Simulation summary

Within DFT (PBEsol), ordered Ta0.5Nb0.5P [Cc, No. 9] is found to have a theoretical band gap of 0.0 eV. LaYGa2O6 [P4/mmm, No. 123] (at 6 GPa) was studied in HSE06@PBE (remark: doubtful: the pseudopotential, basis or grid may have caused an error), where its theoretical band gap equals 4.9 eV. Within DFT (PBE), Pb3Sn2S2Se3 [R-3m, No. 166] (+3% biaxial strain in the (10-10) plane, other dimensions held) (remark: doubtful: the gap is so narrow that the bands may be crossed or inverted) is found to have a theoretical band gap of 0.1 eV. HfRhGe [P-62m] (+3% biaxial strain in the (10-10) plane, other dimensions held) was studied in DFT (PBEsol), where its theoretical band gap equals 0.0 eV. Within GW (G0W0@PBE), ordered Hf0.5Zr0.5O2 [P-4m2, No. 115] (+3% shear strain between [001] and [110]) is found to have a theoretical band gap of 5.9 eV. Mn3Co2PtGe6 [Cmmm, No. 65] was studied in optB88-vdW, where its theoretical band gap equals 0.0 eV. Within r2SCAN meta-GGA, a sheet of As2S3 is found to have a theoretical band gap of 1.2 eV. Within WC, LiYNCl [R3m, No. 160] is found to have a theoretical band gap of 3.4 eV. Within PBE0@PBE, Li2InAlS4 [I-4] (on the lattice of Li2InAlSe4) is found to have a theoretical band gap of 4.3 eV. Within r2SCAN meta-GGA, LiAuO [Fddd, No. 70] (at 15 GPa) is found to have a theoretical band gap of 0.0 eV. WVAs2Cl2 [P-6m2, No. 187] (at 6 GPa) was studied in PBE+D3(BJ), where its theoretical band gap equals 0.0 eV. Within DFT-LDA, InAlP2 [F-43m] is found to have a theoretical band gap of 1.2 eV. In experiments on Al0.5In0.5P (alloy, F-43m), the smallest direct gap is 2.69 eV (film, 5 K).